formula & symmetry & case & method & remark & result & lab value \\
\hline
In₂Al₄Te₃Se₃ & - & freestanding sheet & PBE+D3(BJ) & doubtful: it includes the strain energy of another functional's geometry & alloy formation energy referenced to the corresponding In₂TeSe and Al₂TeSe sheets 2.244 meV atom⁻¹ & - \\
zinc-blende ZnSe & F-43m & (110) surface, 14.2 Å film & DFT-LDA & - & E_vac − E_CBM 4.52 eV & electron affinity 4.12 eV ((110) face, photoemission ionisation energy minus band gap) \\
Re₂Na₂AsP & P4mm & Se replacing P (Se_P), (001)-oriented, in-plane biaxial strain of +3%, 1 of 4 sites doped & DFT (PBE) & - & substitutional energy 0.71 eV & - \\
Al₂NiCo & P4/mmm & Zn replacing Co (Zn_Co), sublattice concentration 1/8 & DFT (PBEsol) & - & substitutional energy 1.41 eV & - \\
monoclinic Ga₂S₃ & Cc & - & PET-OMAD-S (machine-learned potential) & - & cell volume per atom 21.3 Å³/atom & volume 21.34 Å³/atom (294 K, diffraction) \\
Ga₃In₃SeS₂Te₃ & - & freestanding sheet & DFT (PBEsol) & - & avg. NN distance rNN 2.571 Å; geometric thickness (center to center of the outermost atoms) 5.237 Å; a 6.842 Å; mean separation ⟨d⟩ between selenium and its 3 closest neighbors 2.567 Å; mean separation ⟨d⟩ between sulfur and its 3 closest neighbors 2.437 Å & - \\
zinc-blende GaP & F-43m & Ge substituting for P, 12.5% Ge & DFT (PBE) & - & a 5.540 Å; ⟨dNN⟩ (dopant site, 4-fold coordination) 2.428 Å; volume change per atom 1.862 % & - \\
RbLiF2 & C2/c & (001) surface, 11.6 Å film & DFT (PBEsol) & - & ionization energy 6.06 eV & - \\
Hf2ZrS2Se4 & Cm & - & PBE+D3(BJ) & - & cell volume per atom 23.4 Å³/atom & - \\
AlInSe₃ & R3c & - & PW91 & doubtful: it includes the strain energy of another functional's geometry & E_form -0.66 eV/atom & - \\
TaCrO₄(010) slab & Cmmm & film thickness 13.1 Å & DFT (PBE) & - & average DOS within approximately ±0.2 eV of the Fermi level 0.115 states/eV per atom; spin polarisation near the Fermi level 99.98 %; largest on-site spin moment 2.800 μB & - \\
NiAs-type SbNi & - & - & DFT (PBEsol) & - & cell volume per atom 16.8 Å³/atom & volume 17.28 Å³/atom (diffraction) \\
WGeSi & Amm2 & - & DFT (PBEsol) & - & a 3.253 Å; b-axis lattice constant 6.516 Å; lattice parameter c 16.00 Å & - \\
Na6S5O & P31m & neutral S vacancy (site 2 of 3), 36-atom cell & r2SCAN meta-GGA & - & calculated maximum gap around the Fermi energy 1.638 eV; calculated occupied-unoccupied gap 1.638 eV & - \\
AlGa₄P₂As₃ & Cm & Se replacing As (Se_As) (site 2 of 3), sublattice concentration 1/9 & r²SCAN+D3(BJ) & doubtful: it includes the strain energy of another functional's geometry & substitutional energy 0.70 eV & - \\
AlGa₅Sb₂As₄ & P1 & - & PBE+D3(BJ) & doubtful: it includes the strain energy of another functional's geometry & E_form -0.24 eV/atom & - \\